Computed values

Ni₃PbBiS₂ [R3̄m, rhombohedral] | r2SCAN | crystal density: 8.81 g/cm^3 | decomposition energy (negative if stable): 39 meV atom⁻¹ | cohesion energy: 3.89 eV atom⁻¹ | electronic density of states at the Fermi level N(E_F): 0.27 per eV per atom
RbCaH3 [Pm-3m] | r2SCAN | highest zone-centre vibrational wavenumber excluding the longitudinal-optical (LO) shift: 1125 cm^-1 | frequency of the lowest-lying optical mode: 106 cm^-1 | in-phase vibration frequency of H and its periodic replicas: 737 cm^-1
LaAgPb2 [P4/nmm] | r2SCAN | crystal density: 9.83 g/cm^3 | decomposition energy (negative if stable): 58 meV atom⁻¹ | electronic density of states at the Fermi level N(E_F): 0.52 per eV per atom
AlGe₂Se [P3̄m1, trigonal] | optB86b-vdW | volume: 24.2 Å³/atom
ThSiO4 [P21/c] | r2SCAN | ε(0): 17.5
Li₁₂SrHg [Fm3̄c, cubic] | r2SCAN, from the optical spectrum | ħω_p (Drude): 4.62 eV
NaLaO₂ [I4₁/amd, tetragonal] | GW (G₀W₀@r2SCAN) | calculated bandgap: 5.34 eV
PbZrS₃ [Pnma, orthorhombic] | Boltzmann equation in r2SCAN | BTE-calculated mean phonon thermal conductivity κ_ph at 300 K using the r²SCAN functional: 1.27 W/mK
Li3Be2I7 [C2] | HSE06 | calculated bandgap: 4.78 eV
HgTaO₃ [P3̄1m, trigonal] | a calculation of effective masses (r2SCAN on HSE06's structure, without spin-orbit coupling) | smallest principal effective mass of holes: 0.29 m_e | hole effective mass in the heaviest direction: 2.82 m_e | splitting between the top two valence bands at the VBM: 1.06 eV | smallest vertical gap to the next band up among states near the conduction band edge: 1.37 eV | smallest separation ΔE_min to the next band for near-edge hole states: 0.98 eV
CaMoO3F2 [Cc] | r2SCAN | crystal density: 3.63 g/cm^3 | decomposition energy (negative if stable): 48 meV atom⁻¹ | cohesion energy: 5.52 eV atom⁻¹
MgAuGa₄ [I4/mcm, tetragonal] | r2SCAN | magnetic moment per atom: 0.00 μB per atom
BaMg(CO3)2 [R-3] | PBEsol | volume: 12.1 Å³/atom; vs experiment: BaMg(CO3)2 (R32): volume = 12.19 Å³/atom (diffraction)
Ca(N3)2 [Fddd] | HSE06 | calculated direct gap E_g^dir: 4.80 eV
PtSi2P2 [P21] | r2SCAN+rVV10 | volume: 16.6 Å³/atom
K₂AlF₅ [P4/mmm, tetragonal] | r2SCAN+rVV10 | crystal density: 2.66 g/cm^3 | decomposition energy (negative if stable): 22 meV atom⁻¹ | cohesion energy: 4.81 eV atom⁻¹; vs experiment: K2AlF5 (K2AlF5-3, orthorhombic Pbcn): density = 2.97 g/cm³ (single crystal, 293 K, X-ray density, single-crystal X-ray diffraction)